Task: estimate the SevenNet-0 (machine-learned potential) result for SrCaZn2Te2O10 (C2) (remark: doubtful: the cell and its end members may not have kept one structure).
Answer: formation energy referenced to the C2/c phases of CaZnTeO5 and SrZnTeO5 -0.446 meV/atom

Q: What does AM05 give for In2Te3 (diindium tritelluride) (R-3c)?
A: The calculated band-gap energy is 0.00 eV.
In the lab, In2Te3 (F-43m) shows an optical gap of 1.03 eV (an indirect gap, from a Tauc plot, at an unstated temperature, by spectroscopic ellipsometry, on a polished bulk sample).

Q: What does HSE06 give for Cd1 Co3 O4 (P-4m2) (remark: not the ground state; doubtful)?
A: The calculated band-gap energy is 1.16 eV.

Q: What does BLYP give for Al3 Pt1 Ti2 (P3m1)?
A: The calculated band-gap energy is 0.00 eV.